Calculated properties

With HSE06@PBE, we obtain for Al7P3Sb4 (#5) a computed band gap of 1.76 eV.

With HSE06@PBE, we obtain for an α-HGaO2(010) slab (#62) (film thickness 7.4 Å) an ionization potential of 8.02 eV.

Calculations on an epsilon-InAu3(100) slab (film thickness 7.1 Å) with DFT-PBE yield a work function φ of 4.65 eV.

With DFT (LDA), we obtain for SnGe7 (Pmm2) a density of states within about 0.4 eV of the Fermi energy of 0.059 states/eV per atom.

With DFT-PBE, we obtain for TlSe (I4/mcm) (remark: doubtful: it includes the strain energy of another functional's geometry) an E_f of -0.21 eV/atom. As measured, it has a formation enthalpy of -61 kJ/mol (α, 298.15 K, electrochemical cell).

Calculations on an ilmenite NbNaO3(10-11) slab (film thickness 13.3 Å) with DFT-PBEsol yield a surface energy of 0.69 J/m2.

Calculations on a sheet of orthorhombic GeS (2-layer) with rev-vdW-DF2 yield an E_vac − E_CBM of 3.70 eV. Measurements on GeS (Pnma) find an electron affinity of 4.11 eV (photoemission ionisation energy minus band gap).

Calculations on Hg substituting for Al in ScZnAlO4 (R3m) (1 in 4) with DFT-PBE (remark: doubtful: the moment doesn't fit the electron count, so bands are partly filled on this k-mesh) yield a total spin magnetic moment of the cell of 0.875 μB and a largest local magnetic moment (spin contribution) of 0.182 μB.